Calculated properties

r2SCAN predicts that InGaS3 (space group R3c) ((0001) plane strained biaxially by +1.5%) has a lattice constant a of 6.482 Å, a c of 16.98 Å, a crystal density of 4.527 g cm⁻³, a mean nearest-neighbor separation of 2.428 Å, a minimum first-shell distance around Ga of 2.390 Å and a maximum first-shell bond length around gallium of 2.668 Å.
MACE-MPA-0 (machine-learned potential) predicts that CoPtNi2 (space group P2/m) has a Hill shear modulus of 104.6 GPa, a Young's modulus (Voigt–Reuss–Hill average) of 270.9 GPa, a Poisson's ratio (Voigt–Reuss–Hill average) of 0.294, a polycrystalline P-wave velocity of 5.370 km s⁻¹, a polycrystalline transverse sound velocity of 2.899 km s⁻¹ and a Debye temperature derived from elastic moduli of 416.4 K.
GFN1-xTB (tight binding) predicts that PbSi7C8 (space group P3m1) has an average electron effective mass of 0.67 m0.
PBEsol predicts that Ni3Fe4 (space group C2/m) has a volume per atom of 11.0 Å^3/atom.
PBEsol predicts that Li2TaNbO6 (space group R3) ((0001) plane strained biaxially by -1.6%) has an out-of-plane strain normal to (0001) of 0.996 %.
r2SCAN predicts that Ca2OF2 (space group Cmmm) (remark: doubtful) has a directionally averaged hole effective mass (harmonic mean) of 2.659 m0.
MACE-MPA-0 (machine-learned potential) predicts that Ti4Hf4CN7 (space group Amm2) has a Hill shear modulus of 150.7 GPa, a Young's modulus (Voigt–Reuss–Hill average) of 379.4 GPa, a Poisson's ratio (Voigt–Reuss–Hill average) of 0.259, a polycrystalline P-wave velocity of 6.898 km s⁻¹, a polycrystalline transverse sound velocity of 3.932 km s⁻¹ and a Debye temperature derived from elastic moduli of 588.4 K.
GW (G0W0@PBE) predicts that B4 MgSe has a calculated band gap Eg of 4.14 eV. Experimentally, MgSe (zincblende, F-43m) has a band gap of 4.0 eV.
MACE-MPA-0 (machine-learned potential) gives Ru3Fe3S8 (space group R-3m) a lowest optical phonon frequency at Γ (imaginary shown as negative) of -164.9 1/cm.
PBEsol predicts that K4PBr (space group R-3m) has an E_form of -0.73 eV atom⁻¹.
PBEsol predicts that beta-HGaO2 (space group Pmn21) has a calculated band gap Eg of 3.38 eV. As measured, HGaO2 (Pnma) has a band gap of 4.9 eV (nanostructure, UV-vis absorption).
MACE-MPA-0 (machine-learned potential) gives NaW2S4 (space group P2/m) an E_form of -0.63 eV atom⁻¹.
PBEsol gives ordered PbSe0.4Te0.6 (space group C2/m) ((001) in-plane biaxial strain of +1%, no out-of-plane cell relaxation) a directionally averaged hole effective mass (harmonic mean) of 0.112 m0, an energy relative to the unstrained structure of 2.245 meV/atom and a half-trace of the in-plane stress tensor (compression negative) of 1.141 GPa.
PBEsol predicts that In4B4As3Sb5 (space group Pmm2) (-0.75% strain applied along the [100] axis) has a density of states within about 0.4 eV of the Fermi energy of 0.211 states/eV per atom, an energy relative to the unstrained structure of 0.247 meV/atom and a uniaxial stress (tension positive) of -0.191 GPa.
r2SCAN predicts that CoAu2AgSn4 (space group P2/m) (remark: doubtful: it includes the strain energy of another functional's geometry) has an E_form of -0.04 eV atom⁻¹.
MACE-MPA-0 (machine-learned potential) predicts that ZnSiN2 (space group R3m) has a Hill shear modulus of 86.73 GPa, a Young's modulus (Voigt–Reuss–Hill average) of 221.0 GPa, an elastic stiffness c11 of 294.4 GPa, an elastic stiffness c12 of 105.5 GPa, an elastic stiffness c13 of 75.31 GPa and an elastic stiffness c33 of 367.7 GPa.
PET-MAD-S 1.6 (machine-learned potential) gives ZrSi (space group F-43m) a ΔE relative to Pnma of 1426 meV/atom.
r2SCAN gives ordered Ga0.6Al0.4N (space group I-4m2) an average electron effective mass of 0.24 m0.
PBE gives a sheet of HfZrSe2Te2 (remark: doubtful) a density of states within about 0.2 eV of the Fermi energy of 0.137 states/eV per atom.
PBE+U gives Ba3Gd2WO9 (space group Immm) an E_form of -3.23 eV atom⁻¹.
MACE-MPA-0 (machine-learned potential) gives CuTe (space group Fm-3m) (remark: doubtful: it includes the strain energy of another functional's geometry) a ΔE relative to Pmmn of 84.98 meV/atom.
PET-OMat-S (machine-learned potential) gives MgGa2GeN4 (space group I-4) ((001) plane strained biaxially by -0.75%) (remark: without LO-TO splitting) a maximum zone-center phonon frequency (no LO-TO splitting) of 676 1/cm.
SevenNet-0 (machine-learned potential) predicts that Zr2NbO6 (space group Immm) has a volume per atom of 11.1 Å^3/atom.
WC gives Hg3ZnSe2TeS (space group Pm) a calculated band gap Eg of 0.00 eV.
PBE predicts that ordered Mg0.5Zn0.5Se (space group P63mc) ((0001) in-plane biaxial strain of +3.6%, no out-of-plane cell relaxation) (remark: without LO-TO splitting) has a maximum zone-center phonon frequency (no LO-TO splitting) of 290 1/cm.
SevenNet-l3i5 (machine-learned potential) predicts that ordered Sn0.5Ge0.5O2 (space group Cmmm) has a lowest optical phonon frequency at Γ (imaginary shown as negative) of 122.2 1/cm.
LAK gives CoFe2O4 (space group Fd-3m) (+0.5% biaxial strain in the (001) plane) (remark: doubtful: the cell isn't fully relaxed) a volume per atom of 11.0 Å^3/atom.
SevenNet-0 (machine-learned potential) predicts that TiTaNbN3 (space group Imm2) (remark: without LO-TO splitting) has a maximum zone-center phonon frequency (no LO-TO splitting) of 455 1/cm.
PBE+D3 gives GePb5C5Sn (space group Cm) ((001) plane strained biaxially by +1%) a calculated band gap Eg of 0.00 eV.
PBEsol predicts that HfZr5N6 (space group Pmmm) ([010]–[100] shear strain: +3.6%) has a mean nearest-neighbor separation of 2.262 Å, a minimum first-shell distance around Zr of 2.269 Å and a maximum first-shell bond length around zirconium of 2.303 Å.
PBE gives Co2Pd3Zn8 (space group I-43m) a calculated band gap on the k-point mesh, which may exceed the true gap (0 if below 0.1 eV) of 0.00 eV.
rVV10 predicts that GeSe2 (space group P-3m1) has an electronic DOS g(EF) of 0.381 states/eV per atom, an average band velocity magnitude at EF of 3.162 10⁵ m/s and a ΔE relative to I-42d of 133.6 meV/atom.